DFT results

According to optB88-vdW, sulvanite Cu3NbSe4 in P-43m has a formation energy from the elements of -0.50 eV atom⁻¹. At the r2SCAN-L level, rocksalt SrS shows a formation energy from the elements of -2.38 eV atom⁻¹. As measured, it has a formation enthalpy of -472.4 kJ/mol, or -2.448 eV/atom (298 K). At the hybrid DFT (HSE06) level, Eu3In2P4 in Pnnm shows a formation energy from the elements of -0.96 eV atom⁻¹. According to DFT (PBEsol), CeRu4P12 in Im-3 has a formation energy from the elements of -0.78 eV atom⁻¹. According to vdW-DF3-opt2, chalcopyrite ZnSiP2 in I-42d has a formation energy from the elements of -0.33 eV atom⁻¹. As measured, it has a formation enthalpy of -123.9 kJ/mol. At the PET-OMat (a learned potential that was trained on PBE), at its own relaxed structure and not DFT's level, YCl3 in C2/m shows a formation energy from the elements of -2.30 eV atom⁻¹. As measured, YCl3 (C2/m) has a formation enthalpy of -1018 kJ/mol (298.15 K, solution calorimetry in hydrochloric acid). According to MS2, Mg7Si4O14(OH)2 in C2 has a formation energy from the elements of -2.67 eV atom⁻¹. At the rev-vdW-DF2 level, antiferroelectric orthorhombic PbHfO3 shows a formation energy from the elements of -2.69 eV atom⁻¹. At the optB86b-vdW level, chalcopyrite CdSiAs2 shows a formation energy from the elements of -0.10 eV atom⁻¹. As measured, it has a formation enthalpy of -74.5 kJ/mol. According to LAK, fluorite-type SrCl2 in Fm-3m has a formation energy from the elements of -2.94 eV atom⁻¹. In the lab, it shows a formation enthalpy of -828 kJ/mol (standard enthalpy, from Born-Haber cycle data). According to RPBE, Ag2MoI4O14 in C2/c (remark: it relaxed far from the starting structure) has a formation energy from the elements of -0.44 eV atom⁻¹. According to r2SCAN0, ScNi in Pm-3m has a formation energy from the elements of -0.35 eV atom⁻¹. Experiment gives ScNi (Pm-3m) a formation enthalpy of -0.463 eV per atom (give or take 0.024, by direct synthesis calorimetry). According to revTPSS, PrNi5 in P6/mmm has a formation energy from the elements of -0.21 eV atom⁻¹. Experimentally, it has a formation enthalpy of -161 kJ/mol (298 K, aluminium solution calorimetry). According to r2SCAN+rVV10, L21 Ni2HfGa has a formation energy from the elements of -0.57 eV atom⁻¹. According to revTPSS, spinel CdIn2O4 in Fd-3m has a formation energy from the elements of -1.48 eV atom⁻¹. At the hybrid DFT (HSE06) level, orthorhombic PtGe shows a formation energy from the elements of -0.58 eV atom⁻¹. Measurements on it find a formation enthalpy of -90.79 kJ/mol (direct synthesis calorimetry). According to r2SCAN+D3, Bi4Si3O12 in I-43d has a formation energy from the elements of -2.21 eV atom⁻¹. At the DFT (r2SCAN) level, chalcopyrite CdSnAs2 shows a formation energy from the elements of -0.20 eV atom⁻¹. Experiment gives it a formation enthalpy of -60.7 kJ/mol. At the r2SCAN+D4 level, Mn3Ta2O8 in I41/a shows a formation energy from the elements of -2.63 eV atom⁻¹. According to optB86b-vdW, rock-salt ScN in Fm-3m has a formation energy from the elements of -2.16 eV atom⁻¹. Experiment gives ScN (Fm-3m) a formation enthalpy of -68 kcal/mol (298 K). At the r2SCAN+D3 level, monoclinic NiP2 (remark: D3 may have made this false) shows a formation energy from the elements of -0.44 eV atom⁻¹. As measured, NiP2 (C2/c) has a formation enthalpy of -40 kcal/mol (298 K). At the RPBE level, YbAs in Fm-3m shows a formation energy from the elements of -1.04 eV atom⁻¹. Measurements on it find a formation enthalpy of -61.8 kcal/mol (NaCl structure). At the DFT (LDA) level, LaNi12B6 in Cmc21 shows a formation energy from the elements of -0.46 eV atom⁻¹. According to vdW-DF3-opt2, FeSO4 in Pnma has a formation energy from the elements of -1.31 eV atom⁻¹. When FeSO4 (orthorhombic) is measured, the formation enthalpy is -928 kJ/mol.